Crystal  Space group  Method  Theoretical VBM–CBM gap [eV]  expt.
intermetallic BaSc₄RuIr₃  P4/nmm  r2SCAN meta-GGA  0.0  -
orthorhombic perovskite cadmium metastannate  -  HSE06 hybrid DFT  2.6  band gap = 3.0 eV (powder)
NaLiZn₄Ta₄F₃₀  P2/c  r2SCAN meta-GGA  4.8  -
AgBi₂TaTe₂O₁₀  P1̄  HSE06 hybrid DFT  3.1  -